DFT results

Calculations on La$_{2}$YLuO$_{6}$ (space group No. 156) with GGA-PBE yield a static k value of 30. With GGA-PBE, we obtain for Ga$_{6}$Al$_{2}$NP$_{7}$ (space group No. 6) a calculated band gap of 0.8 eV. Calculations on LiAu$_{2}$SbI$_{6}$ (space group No. 83) with SevenNet-l3i5+D3(BJ) (machine-learned potential) (remark: doubtful: it relaxed to a cell whose proportions differ from the given one's by over 8%) yield a heat of formation of -0.3 eV/atom. With PET-OMAD-S (machine-learned potential), we obtain for Ge$_{3}$SiO$_{8}$ (space group No. 65) (+1.5% biaxial strain in the (001) plane) a strain energy of 4.608 meV atom⁻¹ and an average in-plane normal stress (+ tensile, − compressive) of 5.244 GPa. With PBE+U, we obtain for CsLi7Fe2O6 (space group C2/m) a mean atomic volume of 13 Å^3/atom. With revPBE, we obtain for TiCu (space group No. 187) (at 10 GPa) a mean atomic volume of 14 Å^3/atom. When TiCu (P4/mmm) at ambient pressure is measured, the volume is 14.08 Å³/atom (diffraction). With GGA-PBEsol, we obtain for NbMoN$_{2}$ (space group No. 8) (-1% biaxial strain in the (001) plane) a longest Nb–neighbour distance in the first coordination sphere of 2.231 angstrom and an ε$_{⊥}$ (normal to the (001) plane) of 0.704 %. With PBE+D3(BJ), we obtain for Mo$_{2}$SSe$_{3}$ (space group No. 164) (+0.8% biaxial strain in the (0001) plane) a calculated smallest direct gap of 1.357 eV. Calculations on Cu$_{2}$HgHfS$_{4}$ (space group No. 121) with GGA-PBEsol yield a ρ of 6.395 g cm⁻³, a mean NN distance of 2.333 angstrom, a unit-cell parameter a of 5.507 angstrom, a c-axis length of 10.86 angstrom and an average nearest-neighbor distance at the 4-coordinate Hf site of 2.400 angstrom. Calculations on HfTiO$_{4}$ (hafnium titanate) (space group No. 47) (+6.75% shear strain between [001] and [100]) with r²SCAN yield a strain energy of 17.90 meV atom⁻¹ and a shear stress component of 7.405 GPa. With MACE-MPA-0 (machine-learned potential), we obtain for Ta$_{3}$Nb$_{2}$N$_{5}$ (space group No. 8) (remark: without LO-TO splitting) a maximum zone-center phonon frequency (no LO-TO splitting) of 557 cm-1. Calculations on TiWO$_{5}$ (space group No. 38) with GGA-PBEsol yield a heat of formation of -2.5 eV/atom. Calculations on β-Si3N4 (space group P63/m) (-1.6% uniaxial strain along [0001]) with SevenNet-l3i5 (machine-learned potential) yield a mean atomic volume of 11 Å^3/atom. When unstrained Si3N4 (P63/m) is measured, the volume is 10.39 Å³/atom (200 K, diffraction). With LDA, we obtain for hcp Ir (space group P63/mmc) (at 5 GPa) an electronic density of states near the Fermi level (within about 0.2 eV) of 1.109 states/eV per atom. Calculations on rorisite (CaFCl) (+3.6% biaxial strain in the (100) plane) with r²SCAN yield a strain energy of 12.04 meV atom⁻¹ and an average in-plane normal stress (+ tensile, − compressive) of 3.212 GPa. With PET-OMAD-S (machine-learned potential), we obtain for HfZrO4 (space group Pc) (+1.6% biaxial strain in the (001) plane) a mean atomic volume of 11 Å^3/atom. With r²SCAN, we obtain for Nb$_{3}$Mo$_{3}$Al$_{2}$ (space group No. 25) (+0.8% uniaxial strain along [100]) a unit-cell parameter a of 5.099 angstrom, a unit-cell edge length b of 5.059 angstrom, a c-axis length of 5.045 angstrom, a ρ of 7.917 g cm⁻³, a mean NN distance of 2.589 angstrom and a minimum first-shell distance around Al of 2.807 angstrom. Calculations on SnCdO2 (space group Cm) (on the lattice of SnZnO2) with LDA yield an effective mass of electrons of 0.23 mₑ. With GGA-PBEsol, we obtain for Hg$_{2}$STe (space group No. 166) (on the lattice of Pb2STe) a mean NN distance of 3.037 angstrom and an average nearest-neighbor distance at the 6-coordinate Hg site of 3.086 angstrom. With PBE+U, we obtain for Co$_{4}$V$_{2}$O$_{9}$ (space group No. 165) a maximum local spin moment of 2.670 μ_B. Calculations on Ga$_{3}$PAsSb (space group No. 156) with GGA-PBEsol yield a lowest zone-center optical phonon frequency (negative if imaginary) of 43.42 cm-1. Calculations on Cs2AuInBr6 (space group Fm-3m) (at 1 GPa) with GGA-PBE yield a unit-cell parameter a of 11.04 angstrom, a ρ of 5.213 g cm⁻³, a mean NN distance of 2.987 angstrom, a minimum first-shell distance around Cs of 3.904 angstrom, a longest Cs–neighbour distance in the first coordination sphere of 3.904 angstrom and a volume strain ε$_{V}$ of -3.466 %. With r2SCAN+D3(BJ), we obtain for TaSn$_{3}$Se$_{8}$ (space group No. 10) a minimum first-shell distance around Sn of 2.687 angstrom and a longest Sn–neighbour distance in the first coordination sphere of 2.768 angstrom. With MACE-MPA-0 (machine-learned potential), we obtain for Mo$_{3}$P (trimolybdenum phosphide) (space group No. 121) a heat of formation of -0.4 eV/atom. With GGA-PBE, we obtain for α-LiFeO2-type lithium indium oxide (-1% uniaxial strain along [001]) a lowest zone-center optical phonon frequency (negative if imaginary) of 109.0 cm-1. Calculations on HfZrSi2 (space group Pmc21) with GGA-PBE yield a mean atomic volume of 17 Å^3/atom. With PET-OMat-S (machine-learned potential), we obtain for TaVC$_{2}$ (space group No. 123) a bulk modulus of 299 GPa. Calculations on half-Heusler ScAuSn (space group F-43m) with GGA-PBE yield a shear modulus (VRH average) of 44.25 GPa, a polycrystalline Young's modulus (Hill) of 114.1 GPa, a C$_{11}$ of 133.0 GPa, a C$_{12}$ of 69.00 GPa, a C$_{44}$ of 54.97 GPa and a Poisson's ratio from the Hill-averaged bulk and shear moduli of 0.289. With WC, we obtain for In3GaAs4 (space group P-43m) a calculated band gap of 0.0 eV. Measurements on In3GaAs4 (alloy, F-43m) find a band gap of 0.57 eV (13 K, photoluminescence). Calculations on GaB$_{2}$N$_{3}$ (space group No. 44) (+1.6% biaxial strain in the (001) plane, other dimensions held) with rSCAN yield a calculated smallest direct gap of 3.617 eV. With LDA, we obtain for NiSn (space group Pm-3m) a C$_{44}$ of 6.29 GPa, a Poisson's ratio from the Hill-averaged bulk and shear moduli of 0.462, a polycrystalline longitudinal sound velocity of 4.094 km s⁻¹, a polycrystalline transverse sound velocity of 1.087 km s⁻¹ and a Debye temperature (elastic) of 149.2 K. Calculations on Cu2P2Se7 (space group C2/m) with GGA-PBEsol yield a heat of formation of 0.1 eV/atom.